Computed values

| compound | symmetry | case | functional | theoretical E_gap [eV] | measured |
|---|---|---|---|---|---|
| Mg4STe3 | P-4m2 | +1.5% biaxial strain in the (001) plane | optB88-vdW | 2.38 | - |
| Fe2PtNi5 | Pmmm | -2.4% biaxial strain in the (100) plane | DFT (PBEsol) | 0.00 | - |
| tetragonal Ge2SnTiO6 | P4/mmm, No. 123 | - | AM05 | 1.49 | - |
| orthorhombic Nb2WTaP4 | Amm2, No. 38 | - | revTPSS | 0.00 | - |
| cubic PbBa3O | Pm-3m, No. 221 | lattice fixed to that of Sr3PbO | revTPSS | 0.00 | - |
| trigonal Si6GeC5 | P31m, No. 157 | +3% axial strain in the [11-20] direction | PBEsol+D3(BJ) | 1.05 | - |
| hexagonal TaP | P-6m2, No. 187 | lattice fixed to that of MoP | DFT (LDA) | 0.00 | unstrained TaP (I41md): band gap = 0 eV (metallic, no gap) |
| rhombohedral Sb2Te3 | R-3m, No. 166 | -4.5% biaxial strain parallel to (0001) | hybrid DFT (HSE06) | 0.00 | unstrained Sb2Te3 (tetradymite, R-3m): band gap = 0.3 eV (298 K) |
| LaYTa2O8 | C2 | -0.75% biaxial strain in the (001) plane | DFT (PBE) | 4.08 | - |
| rhombohedral AgSbSe2 | R-3m, No. 166 | - | DFT (PBEsol) | 0.00 | AgSbSe2 (Fm-3m): band gap = 0.58 eV (298 K) |
| Ca2CdZnSe4 | P4/mmm | - | DFT (PBE) | 0.00 | - |
| HfTi3O8 | Cmmm | +3% biaxial strain in the (100) plane | optB88-vdW | 1.82 | - |
| wurtzite ZnS | - | - | LDA (VWN) | 2.04 | band gap = 3.91 eV (2H, 2 K, gap at Gamma) |
| monoclinic HfO2 | - | - | GW (G0W0 from PBE) | 5.56 | band gap = 5.31 eV (monoclinic, powder, 300 K, diffuse reflectance) |
| vacancy-ordered double perovskite Cs2TeI6 | - | - | DFT (PBE) | 1.01 | optical gap = 1.59 eV (approximate, UV-visible diffuse reflectance) |
| B-Ta2O5 | - | - | DFT (r2SCAN) | 3.48 | Ta2O5 (Amm2): band gap = 4.0 eV (powder, diffuse reflectance) |
| cubic HgF | F-43m, No. 216 | - | r²SCAN+D3(BJ) | 0.00 | - |
| cubic PtKCsF6 | F-43m, No. 216 | - | GW (G0W0 from PBEsol) | 6.87 | - |
| orthorhombic PbCsIClBr | Pmmm, No. 47 | sheared by +3% between the [010] and [100] axes | HSE06@PBE | 1.91 | - |
| rhombohedral Ga2HgBa2O6 | R-3m, No. 166 | - | AM05 | 0.70 | - |
| monoclinic Cu3RbS2 | C2/m, No. 12 | lattice fixed to that of KCu3S2 | DFT (PBEsol) | 0.59 | - |
| Bi3SbTe6 | - | 2D slab, uniaxial strain εxx = +1%, x ∥ shortest lattice vector | rev-vdW-DF2 | 0.79 | - |
| MgGeNP | P3m1 | -1% uniaxial strain along [11-20] | optB88-vdW | 1.28 | - |
| sapphire (Al2O3) | - | - | HSE06+D3(BJ) | 7.68 | band gap = 8.7 eV (hR10, ceramic, >99% purity) |
| ZnO | - | - | GW (G0W0 from PBE) | 2.02 | band gap = 3.3 eV (hexagonal) |
| ZnSe | - | lattice fixed to that of ZnS | HSE06@PBE | 3.15 | unstrained ZnSe (phase not stated): band gap = 2.7 eV (300 K, direct; zincblende and wurtzite not distinguished) |
| monoclinic ordered W0.5Mo0.5S1.75Se0.25 | Pm, No. 6 | under biaxial strain of -2.4% in the (001) plane, other dimensions fixed | HSE06@PBE | 1.44 | - |
| rhombohedral Al2SrB2S7 | R32, No. 155 | - | rSCAN | 2.79 | - |
| tetragonal ordered CsCl0.5Br0.5 | P4/mmm, No. 123 | +1.5% biaxial strain parallel to (001) | hybrid DFT (HSE06) | 5.93 | - |
| hexagonal HgK2As | P6_3/mmc, No. 194 | +2% biaxial strain parallel to (10-10) | DFT (PBE) | 0.00 | - |
| trigonal ordered HfS1.75Se0.25 | P3m1, No. 156 | -1.5% biaxial strain parallel to (0001) | DFT (LDA) | 0.48 | - |
| tetragonal SnZnO2 | P4mm, No. 99 | at a pressure of 2 GPa | DFT (LDA) | 0.93 | - |